| Formula | Symmetry | Case | Method | Remark | Result | measured |
|---|---|---|---|---|---|---|
| cubic Tm₄CdHgS₈ | F4̄3m | - | TPSS | doubtful | electronic density of states near the Fermi level (within about 0.4 eV) 1.168 states/eV per atom; spin polarization P close to the Fermi level -87.40 % | - |
| monoclinic ordered Hf₀.₅Zr₀.₅O₂ | Pc | uniaxial [010] strain of +1.6% | GW (G0W0 from PBE) | - | theoretical VBM–CBM gap 5.63 eV | - |
| tetragonal NbAg₂ | I4/mmm | P = 9 GPa | AM05 | - | mean atomic volume 15.8 Å³ per atom | - |
| Cu2ClI | R-3m | - | DFT (PBE) | - | mean atomic volume 20.5 Å³ per atom | - |
| tetragonal ordered In₀.₅Ga₀.₅N | P4̄m2 | shear strain of +1.8% between the [110] and [001] directions | DFT (PBEsol) | - | lowest zone-center optical phonon frequency (negative if imaginary) 146.0 1/cm | - |
| Ga2PSb | R3m | at 8 GPa | DFT-LDA | - | electronic density of states near the Fermi level (within about 0.2 eV) 0.032 states/eV per atom | - |
| orthorhombic perovskite sodium magnesium trifluoride | - | - | DFT (r2SCAN) | - | static dielectric constant 6.8 | - |
| monoclinic In₂AlGaN₃As | Cm | - | DFT (r2SCAN) | - | mean distance d_avg of the 4 nearest atoms from the N site 2.085 angstrom | - |
| CdCl2-type nickel dichloride | - | (0001) plane strained biaxially by +1% | TASK | - | theoretical VBM–CBM gap 2.35 eV | unstrained NiCl2 (R-3m): band gap 4.7 eV (single crystal, 100 K, photoconductivity) |
| layered caesium antimony iodide | - | - | HSE06@PBE | - | theoretical VBM–CBM gap 2.03 eV | band gap 2.05 eV (layered perovskite) |
| W4MoN5 | P-6m2 | - | PET-OMAD-S (machine-learned potential) | - | compression modulus 353 GPa | - |
| Fe4Co5Ni | Cmmm | - | DFT (PBEsol) | - | electronic density of states near the Fermi level (within about 0.2 eV) 0.984 states/eV per atom; spin polarization P close to the Fermi level -63.12 %; maximum local spin moment 2.560 Bohr magnetons | - |
| cubic disilver selenide | Fm3̄m | - | DFT (r2SCAN) | - | mean atomic volume 21.8 Å³ per atom | Ag2Se (P212121): volume 19.80 Å³/atom (diffraction) |
| TiTa2Nb3N6 | P3m1 | - | PET-MAD-S 1.6 (machine-learned potential) | without LO-TO splitting | highest phonon wavenumber at q = 0 (without LO–TO splitting) 771 1/cm | - |
| monoclinic W₃SnS₆Se₂ | Pm | - | PBE+D3(BJ) | - | mean atomic volume 19.4 Å³ per atom | - |
| TiS2 | P-3m1 | -2.4% uniaxial strain along [1-100] | DFT-LDA | without LO-TO splitting | highest phonon wavenumber at q = 0 (without LO–TO splitting) 402 1/cm | - |
| tetragonal In₂AlSb₃ | I4̄m2 | - | PBE+D3(BJ) | - | mean atomic volume 33.1 Å³ per atom | - |
| cubic Na₃BiSe₄ | I4̄3m | - | DFT (PBEsol) | - | compression modulus 21 GPa | - |
| orthorhombic Ga₃PAsSb | Imm2 | (001) plane strained biaxially by -0.5% | PET-OMat-S+D3(BJ) (machine-learned potential) | - | energy relative to the unstrained structure 0.333 meV atom⁻¹; average in-plane normal stress (+ tensile, − compressive) -0.478 GPa | - |
| TiSi2O6 | C222 | - | rev-vdW-DF2 | - | theoretical min. direct gap 4.172 eV | - |
| trigonal Sn₃S₅Se | P3m1 | (0001) plane strained biaxially by -2.25% | PET-OMat-S+D3(BJ) (machine-learned potential) | - | mean atomic volume 22.7 Å³ per atom | - |
| GaAl3P2As2 | Pm | +2% biaxial strain in the (001) plane, other dimensions held | DFT (PBE) | - | lowest zone-center optical phonon frequency (negative if imaginary) 88.31 1/cm; ⟨ε∞⟩ 9.897; n∞ (orientational average) 3.146 | - |
| rhombohedral AgCrSeTe | R3m | (0001) plane strained biaxially by +1.5% | DFT-LDA | - | maximum local spin moment 2.828 Bohr magnetons; average in-plane normal stress (+ tensile, − compressive) 1.351 GPa | - |
| Ba2FeMoO6 | P4/mmm | P4/mmm order with 33% unlike pairs | PBE+U | - | magnetization M 0.45 μ_B/atom | Ba2FeMoO6 (Fm-3m): saturation moment per atom 0.37 μB (polycrystal, 8 K, SQUID magnetometry) |
| orthorhombic Ni₃Cu₃Si₂ | Pmm2 | - | DFT (r2SCAN) | - | mean atomic volume 11.0 Å³ per atom | - |
| rhombohedral Cs₂HfCl₃I₃ | R3m | - | SevenNet-l3i5+D3(BJ) (machine-learned potential) | without LO-TO splitting | highest phonon wavenumber at q = 0 (without LO–TO splitting) 298 1/cm | - |
| rhombohedral ScBi₂InO₆ | R3̄ | - | DFT (PBEsol) | - | theoretical density 7.834 g/cm³; average nearest-neighbor distance 2.171 angstrom; a 5.785 angstrom; cell parameter along the c axis 14.78 angstrom; mean distance d_avg of the 6 nearest atoms from the In site 2.174 angstrom | - |
| trigonal ordered W₀.₅Mo₀.₅N | P3m1 | - | MACE-MPA-0 (machine-learned potential) | - | C44 41.09 GPa | - |
| rutile-type iron difluoride | - | uniaxial strain ∥ [001]: +1%, transverse dimensions constant | DFT (PBE) | - | lowest zone-center optical phonon frequency (negative if imaginary) 89.13 1/cm | - |
| monoclinic ordered Ge₀.₇₅Si₀.₂₅O₂ | C2/m | - | DFT (PBE) | - | lowest zone-center optical phonon frequency (negative if imaginary) 171.1 1/cm; ⟨ε∞⟩ 4.217; n∞ (orientational average) 2.054 | - |
| trigonal ZrHf₂S₄Se₂ | P3m1 | - | hybrid DFT (HSE06) | - | theoretical VBM–CBM gap 1.11 eV | - |
| cubic trisilicon tetranitride | - | (001) plane strained biaxially by +0.75% | DFT (r2SCAN) | - | average electron effective mass 0.38 m_e | Si3N4 (amorphous): electron mass 0.5 m_e (film, approximate value) |